We ran r2SCAN+rVV10 on PrPtBi (F-43m, no. 216) (remark: 4f moments left out) and found that its magnetization M is 0.00 μB/atom.
We ran r2SCAN on Be2Sn2As3P (C2, no. 5) and found that its Eb (hydrogenic donor) is 29.7 meV, its effective Bohr radius of a hydrogenic donor is 18.3 Å and its static dielectric constant for point-charge screening is 12.9.
We ran PBEsol on the (10-11) surface of WC-type NbN (P-6m2) and found that its specific surface energy is 3.11 J/m2.
When a HfVO4(001) slab (C2/m, no. 12) is calculated with r2SCAN, the specific surface energy is 0.92 J/m2.
We ran an optimally tuned hybrid (PBE-based) on Li3Sb17S27 (P1) and found that its optimally tuned short-range exact-exchange fraction is 25.0 % and its quadratic spread of the Wannier function used to tune the functional is 2.21 Å².
When a KAg2SbS4(001) slab (I-42m, no. 121) is calculated with r2SCAN, the specific surface energy is 0.19 J/m2.
When CsAlTe3 (P2_1/c, no. 14) is calculated with r2SCAN, the mean atomic volume is 41.6 A^3/atom.
When MgIn2SnAs4 (I-42m, no. 121) is calculated with r2SCAN+rVV10, the crystallographic density Dx is 5.03 g/cc, the signed distance to the hull of all other phases (positive above) is 0 meV/atom and the crystal binding energy relative to isolated atoms is 3.23 eV per atom.
When Bi3VO7 (P-1, no. 2) is calculated with G0W0 with spin-orbit coupling, the calculated band gap is 4.22 eV.
When hydrogen at an interstitial site in SrAuIn (Pnma, no. 62) is calculated with r2SCAN, the Eb of one added H atom is -0.02 eV, the volume change on inserting one H atom is 2.9 Å3 and the Δμ_tot of the cell upon incorporation of a single H atom is 0.00 Bohr magnetons.
We ran r2SCAN on a Fe3In(111) slab (Pm-3m, no. 221) and found that its specific surface energy is 1.43 J/m2.
We ran r2SCAN+rVV10 on a neutral tellurium-site vacancy in Al5Sb3Te3 (Pmm2, no. 25) (in the tellurium-rich limit) and found that its ΔEf is 2.27 eV.
When a Tl4V2O7(10-10) slab (P-3m1, no. 164) is calculated with r2SCAN, the specific surface energy is 0.28 J/m2.
When a Ga16SnGe7S8(114) slab (I-4, no. 82) is calculated with r2SCAN, the specific surface energy is 0.70 J/m2.
We ran r2SCAN on In2Cr3O8 (C2/m, no. 12) and found that its modulus of elasticity in shear is 67 GPa and its Young's modulus E is 180 GPa.
When C4S2F12 (P2_1/c, no. 14) is calculated with DD-RSH-CAM, the calculated Eg^dir − Eg (DD-RSH-CAM) is 0.00 eV.
We ran r2SCAN+rVV10 on Lu3As2Se (P-3m1) and found that its mean atomic volume is 22.4 A^3/atom.
We ran r2SCAN on the (110) surface of Ca8Ta11PO38 (P2) and found that its specific surface energy is 0.93 J/m2.
When MnNbO4 (P-1, no. 2) is calculated with HSE06, the calculated band gap is 2.72 eV.
We ran r2SCAN on a PbMg7Zn16S24(010) slab (Pm, no. 6) and found that its specific surface energy is 0.43 J/m2.
We ran evGW0 on AlGeTe (R-3m) and found that its calculated band gap is 1.45 eV.
We ran DD-RSH-CAM on 4H-SiC (P63mc) and found that its calculated band gap is 3.36 eV. Experimentally, SiC (P63mc) has a band gap of 3.26 eV (4H polytype).
We ran HSE06 on Sb4Te3Se3 (Cm) and found that its calculated band gap is 0.35 eV. When Sb2Se1.5Te1.5 (alloy) is measured, the optical gap is 0.09 eV (optical properties).
We ran r2SCAN+rVV10 on a neutral Se vacancy in Cu2HgSnTe2Se2 (C2) and found that its total magnetic moment difference (cell with one vacancy minus perfect cell) is 0.00 Bohr magnetons.
We ran a hydrogen-like model (on r2SCAN's band mass) on a cadmium substitutional on silver in Ag2HgGeSeS3 (Cm, no. 8) (remark: a hydrogen-like estimate) and found that its donor ionization energy is 0.01 eV and its deepest defect level measured from the nearest band edge is 0.01 eV.
When a Mn5Co3(221) slab (Cmmm, no. 65) is calculated with r2SCAN, the work function Φ is 4.61 eV.
When a Sc3OsC4(100) slab (Immm, no. 71) is calculated with r2SCAN+rVV10, the specific surface energy is 2.57 J/m2.
When monoclinic LuNiO3 is calculated with r2SCAN+U, the maximum atomic magnetic moment μ_max is 1.49 Bohr magnetons, the μ_0M_s is 0.23 T and the E(lowest non-FM order) − E(FM) is 24 meV per magnetic atom. Measurements on LuNiO3 (P21/c) find an ordered moment of 1.4 μB (monoclinic P21/n, for Ni, larger-moment Ni site, charge-ordered).
When Ni47Ge16As (I4/mmm) is calculated with r2SCAN, the bulk modulus is 210 GPa.
When an YSc3O6(111) slab (Ia-3, no. 206) is calculated with band alignment in G0W0 (on r2SCAN's bands), the quasiparticle ionisation energy (IE) from G_0W_0 is 7.61 eV and the G0W0 electron affinity of the most stable surface is 1.35 eV.
We ran r2SCAN+D4 on Al8C32PN15H32Br24 (P1) and found that its magnetization M is 0.00 μB/atom.
We ran r2SCAN on sulfur at an interstitial site in α-Ta3Ge (remark: for that concentration alone) and found that its Eb of one added S atom is -0.91 eV.